Computed values

Rb2AgFeCl6 (space group I4/m) by r2SCAN+rVV10 → max. atomic moment 3.92 μ_B, μ0M 0.00 T, ferromagnetic stabilization energy relative to the lowest competing magnetic order -54 meV per magnetic atom
Ba2EuNbO6 (space group I4/m) by DFT (r2SCAN) (remark: the magnetic order is undecided) → max. atomic moment 5.92 μ_B, μ0M 0.45 T, ferromagnetic stabilization energy relative to the lowest competing magnetic order 0.0 meV per magnetic atom
alpha-AgF2 (space group Pbca) by r2SCANh → max. atomic moment 0.57 μ_B, μ0M 0.00 T, ferromagnetic stabilization energy relative to the lowest competing magnetic order -42 meV per magnetic atom; vs measured: ordered moment 0.7 μB (for Ag)
monoclinic Sr2CoWO6 by r2SCAN+U → max. atomic moment 2.62 μ_B, μ0M 0.00 T, ferromagnetic stabilization energy relative to the lowest competing magnetic order -8 meV per magnetic atom; vs measured: ordered moment 2.35 μB (powder, for Co, 4 K, neutron diffraction)
Tl4Fe3Cl12 (space group C2/m) by r2SCAN+U+rVV10 → max. atomic moment 3.98 μ_B, μ0M 0.00 T, ferromagnetic stabilization energy relative to the lowest competing magnetic order -77 meV per magnetic atom
Li2CuO2(O2) (space group P2/m) by DFT (PBE) → max. atomic moment 0.28 μ_B, μ0M 0.00 T, magnitude of the spin polarization at the Fermi level 65 %, ferromagnetic stabilization energy relative to the lowest competing magnetic order -19 meV per magnetic atom
Y2MnCrO6 (space group P21/c) by DFT (r2SCAN) (remark: the magnetic order is undecided) → max. atomic moment 3.21 μ_B, μ0M 0.00 T, ferromagnetic stabilization energy relative to the lowest competing magnetic order -13 meV per magnetic atom
Ti2FeRh5B2 (space group P4/mbm) by DFT (r2SCAN) → max. atomic moment 3.35 μ_B, μ0M 0.35 T, magnitude of the spin polarization at the Fermi level 49 %, ferromagnetic stabilization energy relative to the lowest competing magnetic order 13 meV per magnetic atom; vs measured: saturation moment per atom 0.23 μB (5 K, at 7 T)
Na3Fe4O8 (space group C2) by DFT (r2SCAN) → max. atomic moment 3.45 μ_B, μ0M 0.05 T, ferromagnetic stabilization energy relative to the lowest competing magnetic order -369 meV per magnetic atom
CsRbNiO3 (space group Ama2) by DFT (r2SCAN) → max. atomic moment 1.79 μ_B, μ0M 0.00 T, ferromagnetic stabilization energy relative to the lowest competing magnetic order -326 meV per magnetic atom
CoCrF6 (space group P21/c) by r2SCAN+U → max. atomic moment 3.10 μ_B, μ0M 0.00 T, ferromagnetic stabilization energy relative to the lowest competing magnetic order -73 meV per magnetic atom
UIrSn (space group P-62m) by DFT (PBE) → max. atomic moment 1.95 μ_B, μ0M 0.39 T, magnitude of the spin polarization at the Fermi level 89 %, ferromagnetic stabilization energy relative to the lowest competing magnetic order 42 meV per magnetic atom